| Formula | Space group | Case | Functional | Refractive index at 589 nm with excitons | experiment |
|---|---|---|---|---|---|
| m-hafnium oxide | - | - | HSE06+BSE | 2.221 | HfO2 (monoclinic, P21/c): refractive index = 2.01 (film, at 550 nm, spectroscopic ellipsometry) |
| Ag4SF2 | I4/mmm | - | HSE06+BSE | 2.439 | - |
| calcium plumbate (Ca<sub>2</sub>PbO<sub>4</sub>) | #139 | - | G0W0+BSE | 2.235 | - |
| germanium dioxide (GeO<sub>2</sub>) | #62 | - | HSE06+BSE | 1.971 | GeO2 (quartz, P3121): refractive index = 1.735 |
| MgBe<sub>3</sub>Se<sub>4</sub> | #215 | - | G0W0+BSE | 2.443 | - |
| trigonal YLuAl2O6 | P-3m1, No. 164 | +1% uniaxial strain along [1-100] | HSE06+BSE | 1.980 | - |
| PbAs<sub>2</sub>O<sub>6</sub> | #162 | - | HSE06+BSE | 2.126 | refractive index = 2.2 (average index) |
| KYbBr<sub>3</sub> | #221 | - | HSE06+BSE | 1.917 | - |
| orthorhombic AgCNS | - | +1% biaxial strain in the (001) plane | HSE06+BSE | 2.144 | - |
| MgLa2SiO6 | R-3 | -3.6% biaxial strain in the (0001) plane | HSE06+BSE | 2.157 | - |
| SrInAlS4 | P4/nbm | - | G0W0+BSE | 2.304 | - |
| zinc silicate (Zn<sub>2</sub>SiO<sub>4</sub>) | #122 | - | HSE06+BSE | 1.794 | Zn2SiO4 (willemite, R-3): refractive index = 1.691 (at 589 nm) |
| TlPb<sub>2</sub>F<sub>5</sub> | #139 | - | HSE06+BSE | 2.155 | - |
| ordered Cs<sub>0.5</sub>Na<sub>0.5</sub>Br | #129 | - | HSE06+BSE | 1.830 | - |
| Lu<sub>2</sub>ScAlO<sub>6</sub> | #12 | - | HSE06+BSE | 2.130 | - |
| BaGa2B2O7 | Cmcm | - | HSE06+BSE | 1.825 | - |